Calculated properties

Q: What does r²SCAN give for CaNi2Si [P63/mmc]?
A: The V/N is 16.7 Å^3/atom.
As measured, it has a volume of 17.16 Å³/atom (diffraction).

Q: What does r2SCAN+rVV10 give for Al1 C1 Y1 [Cmcm, #63]?
A: The V/N is 16.3 Å^3/atom.

Q: What does r2SCAN+rVV10 give for B4 C16 Mn1 N16 Zn1 [P$\bar{3}$m1, #164]?
A: The crystal density is 1.67 g/cc, the energy relative to competing phases is 554 meV per atom and the cohesion energy is 5.87 eV/atom.

Q: What does r²SCAN give for Be36 C36 N71 P1 [Fmm2, #42]?
A: The magnetic moment per atom is 0.00 μ_B/atom.

Q: What does r²SCAN give for interstitial O in CoCN2 [P63/mmc] (remark: with a doubt in its output)?
A: The binding energy of an extra oxygen atom to the host lattice is -0.60 eV.

Q: What does r²SCAN give for a Co4 Fe5 Ge1(31$\bar{2}$) slab [C2/m, #12]?
A: The surface energy per unit area is 2.41 J m⁻².

Task: estimate the r²SCAN result for HfTiN [Cmmm].
Answer: V/N 13.8 Å^3/atom

Task: estimate the r2SCAN+rVV10 result for Ca1 Si1 Sr1 [Pnma, #62].
Answer: formation energy from the elements -0.56 eV/atom

Q: What does GGA-PBEsol give for As1 Ge1 Nb1 [P4/nmm, #129]?
A: The crystal density is 8.00 g/cc, the energy relative to competing phases is -13 meV per atom and the density of states at the Fermi energy is 0.31 per eV per atom.

Q: What does HSE give for a neutral Se monovacancy ($\mathrm{V_{Se}}$) in Cu1 Ga1 Se3 Zn1 [Cm, #8] (Se-rich growth conditions)?
A: The ΔE$_f$ is 2.72 eV.

Task: estimate the r2SCANh result for ordered GeTe$_{0.5}$Se$_{0.5}$ [Pm, #6].
Answer: magnetic moment per atom 0.00 μ_B/atom

Q: What does HSE give for Mo1 O8 W1 Zr1 [P3m1, #156]?
A: The calculated band-gap energy is 4.77 eV.

Q: What does r2SCAN+rVV10 give for Al7 Ba2 Mg1 [C222, #21]?
A: The shear modulus G is 41 GPa and the Young's modulus E is 97 GPa.

Task: estimate the RPBE result for the (20-1) surface of Zr2TiTe4 [C2/m].
Answer: RPBE adsorption energy of Cl -1.29 eV

Q: What does r²SCAN give for the (01-15) surface of Y4BSe3 [R-3m]?
A: The WF is 2.65 eV.

Q: What does DD-r2SCANH with spin-orbit coupling give for O24 Sb15 Sc1 [Pm, #6]?
A: The calculated band-gap energy is 3.98 eV.

Task: estimate the r²SCAN result for Au1 V5 [P$\bar{3}$c1, #165].
Answer: V/N 14.0 Å^3/atom

Q: What does r²SCAN give for Ca2Pt6Ge [C2/m]?
A: The crystal density is 13.55 g/cc, the energy relative to competing phases is 18 meV per atom, the cohesion energy is 5.48 eV/atom and the density of states at the Fermi energy is 0.33 per eV per atom.

Q: What does HSE give for Ca2 O7 Ta2 [P2$_1$, #4]?
A: The calculated minimum direct band gap is 4.94 eV and the calculated E$_{gap}$ with SO coupling is 4.88 eV.

Q: What does r²SCAN give for Hf2TaN4 [Fd-3m]?
A: The formation energy from the elements is -1.60 eV/atom.

Task: estimate the DD-r2SCANH with spin-orbit coupling result for F9 K2 Nb3 [C2/m, #12].
Answer: smallest vertical gap relative to the band gap E$_g$, both from DD-r2SCANH 0.00 eV

Task: estimate the HSE result for Cd1 Mg2 S3 [Cmc2$_1$, #36].
Answer: calculated band-gap energy 3.71 eV

Task: estimate the r²SCAN result for Al4 Sc1 Ta2 [I4/mmm, #139].
Answer: r2SCAN resistivity of a square wire of width 8 nm at 300 K 30.7 uOhm cm

Q: What does r2SCANh give for N4 Sc4 Zr1 [R$\bar{3}$m, #166]?
A: The V/N is 13.0 Å^3/atom.

Task: estimate the the study of adsorption in BEEF-vdW (on RPBE's structures) result for a C1 N2 Ti3(010) slab [Immm, #71].
Answer: σ$_{BEEF}$-vdW(ΔE$_{ads}$(H)) 0.11 eV

Q: What does r2SCAN+rVV10 give for a cristobalite-like GeSe$_2$(100) slab [I$\bar{4}$2d, #122]?
A: The surface energy per unit area is 0.49 J m⁻².

Q: What does HSE give for orthorhombic BaNb$_2$O$_6$ [C222$_1$, #20]?
A: The magnetic moment per atom is 0.00 μ_B/atom.

Q: What does G0W0 from r2SCAN (with r2SCAN's spin-orbit coupling added) give for K2Pb2Ge2O7 [P-3]?
A: The calculated minimum direct band gap (G0W0+SOC) is 5.23 eV and the calculated ΔE$_g$ (direct minus fundamental, SOC-corrected G0W0) is 0.23 eV.

Task: estimate the HSE result for Al1 Cd2 Cu1 Te4 [I$\bar{4}$2m, #121].
Answer: calculated band-gap energy 1.79 eV

Q: What does r²SCAN give for Ge2 La1 Pt2 Sc1 [P$\bar{3}$m1, #164]?
A: The crystal density is 10.00 g/cc, the energy relative to competing phases is -19 meV per atom, the cohesion energy is 5.71 eV/atom and the density of states at the Fermi energy is 0.32 per eV per atom.

Task: estimate the r²SCAN result for cubic Laves phase ScIr$_2$.
Answer: calculated band-gap energy 0.00 eV
Measurements on it find a band gap of 0 eV (C15, a metal, no gap).

Task: estimate the HSEsol result for Rb8Na16Sb8Se31S [Cm].
Answer: calculated E$_{gap}$ with SO coupling 2.52 eV, crystal density 3.74 g/cc and energy relative to competing phases 0 meV per atom